Simulation summary

SevenNet-0+D3(BJ) (machine-learned potential) run on MgZr2O5 [Cmcm] finished: G_H = 53.83 GPa, modulus of elasticity (Hill average) = 143.2 GPa, Poisson's ratio ν_H in the Hill approximation = 0.331, aggregate compressional wave velocity V_P = 6.994 km/s, aggregate shear-wave velocity V_S = 3.518 km/s, θ_D^el = 491.0 K
PET-OMat-S (machine-learned potential) run on ZrNb7N8 [P2/m] finished: G_H = 97.36 GPa, modulus of elasticity (Hill average) = 261.4 GPa
GGA-PBEsol run on rutile TiO2 finished: G_H = 110.2 GPa, modulus of elasticity (Hill average) = 284.5 GPa, elastic modulus C11 = 275.3 GPa, elastic modulus C12 = 197.8 GPa, elastic modulus C13 = 160.9 GPa; vs experimental value: shear modulus 111.5 GPa (polycrystal, 298 K, density 4250 kg/m3, read from graph), Young's modulus 283 GPa (rutile, ceramic), C11 273 GPa (rutile, single crystal, 293 K), C12 176 GPa (rutile, single crystal, 293 K), C13 146 GPa
SevenNet-l3i5 (machine-learned potential) run on Ru3Rh2 [C2/m] finished: G_H = 72.36 GPa, modulus of elasticity (Hill average) = 199.7 GPa
PET-MAD-S 1.6 (machine-learned potential) run on BaPtIn [P-6m2] finished: G_H = 11.64 GPa, modulus of elasticity (Hill average) = 32.50 GPa, elastic modulus C11 = 88.40 GPa, elastic modulus C12 = 79.72 GPa, elastic modulus C13 = 29.46 GPa, elastic modulus C33 = 57.31 GPa
r²SCAN run on MoPb2 [P6222] finished: G_H = 43.80 GPa, modulus of elasticity (Hill average) = 114.5 GPa, elastic modulus C11 = 136.9 GPa, elastic modulus C12 = 61.88 GPa, elastic modulus C13 = 77.07 GPa, elastic modulus C33 = 213.3 GPa
MACE-MPA-0 (machine-learned potential) run on Hf4CoCu [C2/m] finished: G_H = 52.54 GPa, modulus of elasticity (Hill average) = 137.3 GPa, Poisson's ratio ν_H in the Hill approximation = 0.307, aggregate compressional wave velocity V_P = 3.858 km/s, aggregate shear-wave velocity V_S = 2.037 km/s, θ_D^el = 257.4 K
Tersoff (force field) run on Ge9Si [I-4m2] finished: G_H = 57.78 GPa, modulus of elasticity (Hill average) = 138.9 GPa, elastic modulus C11 = 160.6 GPa, elastic modulus C12 = 25.87 GPa, elastic modulus C13 = 47.18 GPa, elastic modulus C33 = 138.7 GPa
GGA-PBEsol run on cubic Na3SbSe4 [I-43m] finished: G_H = 5.52 GPa, modulus of elasticity (Hill average) = 15.31 GPa, elastic modulus C11 = 36.54 GPa, elastic modulus C12 = 15.32 GPa, elastic modulus C44 = 3.46 GPa
PET-OMat-S (machine-learned potential) run on Li2In [Cmcm] finished: G_H = 21.21 GPa, modulus of elasticity (Hill average) = 50.73 GPa, Poisson's ratio ν_H in the Hill approximation = 0.196, aggregate compressional wave velocity V_P = 3.838 km/s, aggregate shear-wave velocity V_S = 2.361 km/s, θ_D^el = 292.1 K
PET-OMAD-S (machine-learned potential) run on WO3 [Pm-3m] finished: G_H = 125.0 GPa, modulus of elasticity (Hill average) = 318.3 GPa, elastic modulus C11 = 614.2 GPa, elastic modulus C12 = 43.82 GPa, elastic modulus C44 = 66.56 GPa
PET-OMat-S (machine-learned potential) run on AuCu2Bi3 [P-3m1] finished: G_H = 17.16 GPa, modulus of elasticity (Hill average) = 47.44 GPa, elastic modulus C11 = 85.40 GPa, elastic modulus C12 = 63.76 GPa, elastic modulus C13 = 48.71 GPa, elastic modulus C33 = 111.3 GPa
PET-OMat-S (machine-learned potential) run on HfW2N3 [P2/m] finished: G_H = 67.93 GPa, modulus of elasticity (Hill average) = 188.4 GPa, Poisson's ratio ν_H in the Hill approximation = 0.386, aggregate compressional wave velocity V_P = 4.920 km/s, aggregate shear-wave velocity V_S = 2.117 km/s, θ_D^el = 322.8 K
SevenNet-l3i5 (machine-learned potential) run on Al3As2Sb [I-4m2] finished: G_H = 27.06 GPa, modulus of elasticity (Hill average) = 70.60 GPa, elastic modulus C11 = 98.76 GPa, elastic modulus C12 = 34.41 GPa, elastic modulus C13 = 47.00 GPa, elastic modulus C33 = 86.87 GPa
PET-OMAD-S+D3(BJ) (machine-learned potential) run on ordered Mg0.5Hg1.5TiSe4 [C2] finished: G_H = 12.45 GPa, modulus of elasticity (Hill average) = 33.44 GPa, Poisson's ratio ν_H in the Hill approximation = 0.343, aggregate compressional wave velocity V_P = 2.840 km/s, aggregate shear-wave velocity V_S = 1.389 km/s, θ_D^el = 159.1 K
GGA-PBEsol run on 2H delafossite CuInO2 finished: G_H = 36.58 GPa, modulus of elasticity (Hill average) = 100.6 GPa, elastic modulus C13 = 108.3 GPa, elastic modulus C33 = 337.4 GPa, elastic modulus C44 = 17.17 GPa
GGA-PBE run on wurtzite HgTe [P63mc], lattice parameters set to CdTe values finished: G_H = 12.58 GPa, modulus of elasticity (Hill average) = 33.90 GPa, elastic modulus C11 = 54.99 GPa, elastic modulus C12 = 31.47 GPa, elastic modulus C13 = 23.69 GPa, elastic modulus C33 = 65.29 GPa; vs experimental value: unstrained HgTe (F-43m): shear modulus 14.7 GPa, Young's modulus 39.4 GPa (290 K, Hill average from single-crystal stiffnesses)
r2SCAN+rVV10 run on PbTe [Fm-3m] finished: G_H = 27.48 GPa, modulus of elasticity (Hill average) = 68.44 GPa, Poisson's ratio ν_H in the Hill approximation = 0.245, aggregate compressional wave velocity V_P = 3.163 km/s, aggregate shear-wave velocity V_S = 1.838 km/s; vs experimental value: shear modulus 21.1 GPa (300 K, ultrasonic pulse-echo), Young's modulus 58 GPa, Poisson's ratio 0.26, longitudinal speed of sound 2900 m/s, or 2.9 km/s (NaCl type), transverse speed of sound 1600 m/s (NaCl type)
PET-MAD-S 1.6 (machine-learned potential) run on CsBr [Pm-3m], lattice parameters set to TlBr values finished: G_H = 19.87 GPa, modulus of elasticity (Hill average) = 51.55 GPa, elastic modulus C11 = 60.69 GPa, elastic modulus C12 = 33.16 GPa, elastic modulus C44 = 25.41 GPa, Poisson's ratio ν_H in the Hill approximation = 0.297; vs experimental value: unstrained CsBr (CsCl structure, Pm-3m): Poisson's ratio 0.259 (300 K, Hill average of single-crystal constants, ultrasonic pulse); unstrained CsBr (cubic, Pm-3m): shear modulus 8.8 GPa (293 K, polycrystal average from single-crystal data), Young's modulus 23 GPa (293 K, polycrystal average from single-crystal data)
MACE-MPA-0 (machine-learned potential) run on CaAg4As2 [R-3m] finished: G_H = 19.27 GPa, modulus of elasticity (Hill average) = 52.02 GPa, elastic modulus C11 = 112.6 GPa, elastic modulus C12 = 62.49 GPa, elastic modulus C13 = 31.73 GPa, elastic modulus C33 = 69.73 GPa
SevenNet-l3i5 (machine-learned potential) run on Pb4SnSe5 [I4/mmm] finished: G_H = 21.38 GPa, modulus of elasticity (Hill average) = 55.50 GPa, elastic modulus C11 = 73.15 GPa, elastic modulus C12 = 47.46 GPa, elastic modulus C13 = 16.64 GPa, elastic modulus C33 = 103.7 GPa
MACE-MPA-0+D3(BJ) (machine-learned potential) run on ordered In0.25Ga0.25Al0.5Sb [P-42m] finished: G_H = 22.69 GPa, modulus of elasticity (Hill average) = 59.74 GPa, elastic modulus C11 = 73.45 GPa, elastic modulus C12 = 46.12 GPa, elastic modulus C13 = 44.86 GPa, elastic modulus C33 = 70.36 GPa
Stillinger-Weber (force field) run on ordered Cd0.8Hg0.2Te [Imm2] finished: G_H = 18.73 GPa, modulus of elasticity (Hill average) = 49.00 GPa, Poisson's ratio ν_H in the Hill approximation = 0.308, aggregate compressional wave velocity V_P = 3.272 km/s, aggregate shear-wave velocity V_S = 1.723 km/s, θ_D^el = 177.2 K
r²SCAN run on Y2InN3 [P-3m1] finished: G_H = 97.87 GPa, modulus of elasticity (Hill average) = 246.9 GPa, elastic modulus C11 = 331.3 GPa, elastic modulus C12 = 105.5 GPa, elastic modulus C13 = 88.57 GPa